DFT results

orthorhombic YFeO3 was studied in vdW-DF2, where its volume per atom equals 12 Å³ per atom. Measurements on it find a volume of 11.19 Å³/atom (diffraction).

Within PBE0, marcasite-type FeSe2 (space group Pnnm) is found to have a volume per atom of 17 Å³ per atom. In the lab, FeSe2 (Pnnm) shows a volume of 16.48 Å³/atom (50 K, diffraction).

defect chalcopyrite HgGa2Se4 (space group I-4) was studied in r2SCAN+D4, where its volume per atom equals 26 Å³ per atom.

cubic RbBH4 (space group F-43m) was studied in RPBE, where its volume per atom equals 16 Å³ per atom.

Pb2V2O5(SeO3)2 (space group P-1) was studied in revPBE, where its volume per atom equals 16 Å³ per atom. As measured, it has a volume of 14.04 Å³/atom (293 K, diffraction).

Th7Rh3 (space group P63mc) was studied in DFT-r2SCAN, where its volume per atom equals 27 Å³ per atom. In experiments on it, the volume is 27.40 Å³/atom (diffraction).

Ba2B10O17 (space group P-1) was studied in BEEF-vdW, where its volume per atom equals 11 Å³ per atom. Experiment gives it a volume of 10.64 Å³/atom (296 K, diffraction).

chalcopyrite CdGeP2 (space group I-42d) was studied in DFT-PBEsol, where its volume per atom equals 22 Å³ per atom. In experiments on it, the volume is 22.15 Å³/atom (diffraction).

Within PET-OMATPES (a learned potential that was trained on r2SCAN), at its own relaxed structure and not DFT's, wurtzite CdSe is found to have a volume per atom of 29 Å³ per atom. Measurements on it find a volume of 28.05 Å³/atom (diffraction).

Hf2SnC MAX phase was studied in r2SCAN+D3, where its volume per atom equals 17 Å³ per atom.

Within DFT-PBEsol, L12 LaPd3 (space group Pm-3m) is found to have a volume per atom of 18 Å³ per atom. As measured, it has a volume of 18.89 Å³/atom (diffraction).

Within DFT (LDA), YbAgGe (space group P-62m) is found to have a volume per atom of 19 Å³ per atom. Experiment gives it a volume of 19.81 Å³/atom (diffraction).

SrHfO3 (space group Pnma) was studied in revTPSS, where its volume per atom equals 14 Å³ per atom.

γ′-Fe4N (space group Pm-3m) was studied in PET-OMATPES (a learned potential that was trained on r2SCAN), at its own relaxed structure and not DFT's, where its volume per atom equals 11 Å³ per atom. Experiment gives Fe4N (P-43m) a volume of 10.89 Å³/atom (diffraction).

Within HSEsol, Sn2Ta2O7 (space group Fd-3m) is found to have a volume per atom of 13 Å³ per atom. When Sn2Ta2O7 (Fd-3m) is measured, the volume is 13.04 Å³/atom (diffraction).

chalcostibite CuSbS2 was studied in DFT-PBE, where its volume per atom equals 21 Å³ per atom. As measured, it has a volume of 20.69 Å³/atom (diffraction).